DFT results

γ-Nb<sub>4</sub>N<sub>3</sub>, W replacing Nb (W<sub>Nb</sub>) (5-fold site), substitution level 1/20 / r2SCAN / N(E) within ~0.4 eV of E<sub>F</sub>: 0.368 states/eV per atom
SnZnSeTe in P6<sub>3</sub>mc, No. 186 / HSE06 / calculated E<sub>gap</sub>: 0.99 eV
SrGe<sub>2</sub>I<sub>6</sub>, neutral I vacancy (V<sub>I</sub>) (next to 1 Ge and 2 Sr) in a sheet, 27-atom supercell / GAM / M<sub>tot</sub> per cell: 1 μB / largest single-site spin moment (m<sub>max</sub>): 0.232 μB
Al7As4Sb3 in Imm2, neutral Al-on-As antisite (site 2 of 2), 28-atom cell / HSE06 / calculated maximum gap around the Fermi energy: 0.699 eV / calculated electronic gap between occupied and empty levels: 0.000 eV [experiment: Al7As4Sb3 (alloy, F-43m): band gap 1.64 eV (film, photocurrent spectrum)]
GaAlBN<sub>3</sub> in P2<sub>1</sub>, No. 4, Ge replacing B (Ge<sub>B</sub>), substitution level 1/6 / HSE06 / calculated maximum gap around the Fermi energy: 3.148 eV / calculated electronic gap between occupied and empty levels: 0.830 eV / M<sub>tot</sub> per cell: 1 μB / largest single-site spin moment (m<sub>max</sub>): 0.138 μB
WTiMo2Te8 in P1, neutral V_{Te} (site 2 of 8), 24-atom cell / HSE06 / N(E) within ~0.4 eV of E<sub>F</sub>: 0.117 states/eV per atom
MgFeIr2 in P4/mmm, Ru substituting for Fe, 1 in 8 / rev-vdW-DF2 / N(E) within ~0.4 eV of E<sub>F</sub>: 0.911 states/eV per atom / spin polarization near the Fermi level: 2.57 % / M<sub>tot</sub> per cell: 0.753 μB / largest single-site spin moment (m<sub>max</sub>): 2.051 μB
Mn2FeAs in F-43m, (110) surface, 6.0 Å film / r2SCAN (remark: doubtful) / work function Φ: 4.33 eV
W2Fe3P in P63/mmc, S substituting for P, 1 in 6 / PBEsol / cell parameter a: 4.727 Å / c-axis length: 7.223 Å / average nearest-neighbor distance at the 6-coordinate dopant site: 2.236 Å / volume change per atom: -0.222 %
Hf4C3S in R-3m / PBEsol / N(E) within ~0.4 eV of E<sub>F</sub>: 0.308 states/eV per atom
HfZrNbN<sub>3</sub> in P-6m2, No. 187, Ti replacing Hf (Ti<sub>Hf</sub>), substitution level 1/8 / r²SCAN+SOC / N(E) within ~0.4 eV of E<sub>F</sub>: 0.238 states/eV per atom
TiSnSb(010) surface in Fddd, No. 70, t<sub>film</sub> = 12.1 Å / r²SCAN+D3(BJ)-ATM / surface energy: 1.16 J/m^2
MgCdS<sub>2</sub>(010) surface in Pmc2<sub>1</sub>, No. 26, t<sub>film</sub> = 21.1 Å / BEEF-vdW / calculated E<sub>gap</sub>: 2.34 eV
La<sub>6</sub>GeAs<sub>3</sub>S<sub>2</sub> in P-1, No. 2, neutral As vacancy (V<sub>As</sub>) (site 1 of 2), 36-atom supercell, elemental reference states / r2SCAN / E<sub>form</sub>: 3.99 eV
NaLiB<sub>12</sub>C<sub>2</sub> in Pm, No. 6 / PBEsol (remark: doubtful) / hole effective mass m<sub>h</sub>* harmonically averaged over directions: 0.608 mₑ
Cd<sub>2</sub>STe in P3m1, No. 156 / HLE17 / calculated maximum gap around the Fermi energy: 0.852 eV / calculated electronic gap between occupied and empty levels: 0.852 eV
hexagonal LaH<sub>3</sub>O<sub>3</sub>(0001) surface, t<sub>film</sub> = 9.5 Å / HSE06 / electron affinity χ: 0.99 eV
WPd8 in I4/mmm / EAM (force field) / bulk elastic modulus: 167 GPa
AgCuIn<sub>2</sub>S<sub>4</sub> in I-42m, No. 121 / r²SCANh / calculated E<sub>gap</sub>: 0.96 eV
V<sub>3</sub>Fe<sub>2</sub>(110) surface in P4/mmm, No. 123, t<sub>film</sub> = 4.1 Å / PBEsol / work function Φ: 4.69 eV
Mn<sub>3</sub>Cu<sub>4</sub>Ge<sub>2</sub>(10-10) surface in P-62m, No. 189, t<sub>film</sub> = 17.9 Å / PBEsol / N(E) within ~0.2 eV of E<sub>F</sub>: 0.510 states/eV per atom / spin polarization near the Fermi level: -13.58 % / largest single-site spin moment (m<sub>max</sub>): 3.479 μB
Y5Cu4Ga in P4/mmm, (110) surface, 9.7 Å film / HSE06 / N(E) within ~0.2 eV of E<sub>F</sub>: 0.651 states/eV per atom
YCo<sub>4</sub>Sn<sub>6</sub> in I-42m, No. 121 / MACE-MPA-0 (machine-learned potential) / polycrystalline shear modulus in the Voigt-Reuss-Hill approximation: 46.26 GPa / polycrystalline Young's modulus (Hill): 120.3 GPa / elastic tensor component C<sub>11</sub>: 182.7 GPa / elastic tensor component C<sub>12</sub>: 47.96 GPa / elastic tensor component C<sub>13</sub>: 67.78 GPa / elastic tensor component C<sub>33</sub>: 170.2 GPa
Mg<sub>6</sub>RhAg<sub>2</sub>(10-10) surface in P-3m1, No. 164, t<sub>film</sub> = 8.0 Å / BEEF-vdW / calculated E<sub>gap</sub>: 0.00 eV